Calculated properties

## hexagonal CaGa2(20-23) surface (No. 194)
r2SCAN results
γ_surf: 1.04 J/m^2

## triclinic Ba8InCr7F40 (No. 1)
r2SCAN+U results
modulus of rigidity (G): 24 GPa
modulus of elasticity in tension: 63 GPa

## orthorhombic Sc2SeS2 (No. 71)
HSE06 results
volume: 22.8 Å³ per atom

## SrPdBi2 (P4/nmm)
r2SCAN+rVV10 results
heat of formation: -0.64 eV atom⁻¹

## hollandite KCr4O8(100) surface
r2SCAN results
γ_surf: 0.87 J/m^2

## orthorhombic Cs2SmF5 (No. 62)
r2SCAN results
remark: 4f levels left out
calculated band gap: 7.38 eV

## trigonal K3V5O14 (No. 157)
r2SCAN results
density: 3.02 g/cm³
energy relative to the most stable decomposition products: -12 meV atom⁻¹
E_coh: 5.51 eV atom⁻¹

## YCu2ScTe4 (P2/m)
HSE06 results
calculated minimum direct energy gap: 1.15 eV

## orthorhombic ScRhGe (No. 62)
r2SCAN+rVV10 results
heat of formation: -1.07 eV atom⁻¹

## orthorhombic RbGd2CuTe4(011) surface (No. 63)
r2SCAN+rVV10 results
remark: may be polar
γ_surf: 0.54 J/m^2

## triclinic K3Se5 (No. 1)
r2SCAN+rVV10 results
net magnetization: 0.00 μ_B/atom

## trigonal CuScS2 (No. 156)
r2SCAN+rVV10 results
volume: 17.9 Å³ per atom
experimental value: volume 18.40 Å³/atom (diffraction)

## monoclinic AlTaO4(010) surface (No. 12)
r2SCAN results
γ_surf: 1.14 J/m^2

## monoclinic V5Ru6Ge (No. 10)
r2SCAN results
calculated band gap: 0.00 eV

## tetragonal Ba4Zr3O10(001) surface (No. 139), slab: large
the study of adsorption in HSE06 (starting from r2SCAN's structures) results
fluorine adsorption energy calculated with the HSE06 hybrid functional: 0.90 eV

## zinc blende BSb
HSE06 results
calculated band gap: 1.23 eV

## rhombohedral Ba4HfO6(10-11) surface (No. 167)
r2SCAN results
γ_surf: 0.84 J/m^2

## rhombohedral Y4HfN4(10-17) surface (No. 166)
r2SCAN results
work function Φ: 2.62 eV

## tetragonal Y4P3Se(001) surface (No. 139)
r2SCAN results
molecular H2 adsorption energy (DFT, r2SCAN): -0.17 eV

## monoclinic As2O3 (No. 4)
r2SCAN+D4 results
bulk modulus B_0: 19 GPa
experimental value: As2O3 (P21/c): bulk modulus 21 GPa (synchrotron powder diffraction in helium to 30 GPa)

## trigonal YCuTe2 (No. 156)
r2SCAN+rVV10 results
calculated band gap: 0.77 eV
experimental value: YCuTe2 (low-temperature trigonal, P-3m1): band gap 0.6 eV (ceramic)

## monoclinic Cu2Te3 (No. 12)
r2SCAN+rVV10 results
density: 7.36 g/cm³
energy relative to the most stable decomposition products: 54 meV atom⁻¹
E_coh: 3.13 eV atom⁻¹
density of states at the Fermi energy: 0.38 per eV per atom

## orthorhombic Mg4TiN4 (No. 63), neutral V_N defect
r2SCAN results
vacancy-induced Δμ_tot: 1 μB

## Hf4RuCu (F-43m), (311) surface
r2SCAN results
γ_surf: 2.13 J/m^2